First-principles data

We ran PET-MAD-S 1.6 (machine-learned potential) on half-Heusler ZnLiN (under an applied pressure of 5 GPa) and found that its volume per atom is 9.3 A^3/atom. When ZnLiN (F-43m) at ambient pressure is measured, the volume is 9.67 Å³/atom (diffraction). We ran DFT (PBE) on HgCdS2 in #115 and found that its volume per atom is 26.9 A^3/atom. We ran DFT (PBEsol) on AlCuPt2 in #156 and found that its volume per atom is 14.0 A^3/atom. When hcp Re in P63/mmc (-2.4% biaxial strain in the (0001) plane) is calculated with r2SCAN meta-GGA, the volume per atom is 14.2 A^3/atom. In the lab, unstrained Re (P63/mmc) shows a volume of 14.71 Å³/atom (diffraction). We ran PET-MAD-S 1.6 (machine-learned potential) on AlB2-type TiB2 (biaxially strained by -4.5% in the (0001) plane) and found that its volume per atom is 8.0 A^3/atom. In experiments on unstrained TiB2 (P6/mmm), the volume is 8.59 Å³/atom (diffraction). We ran DFT-LDA on antiperovskite Ti3InC in Pm-3m and found that its volume per atom is 14.4 A^3/atom. When Na4IBr3 in Pm-3m is calculated with TPSS, the volume per atom is 29.3 A^3/atom. We ran r2SCAN+rVV10 on nickeline (NiAs) in #194 and found that its volume per atom is 14.0 A^3/atom. When it is measured, the volume is 14.07 Å³/atom (diffraction).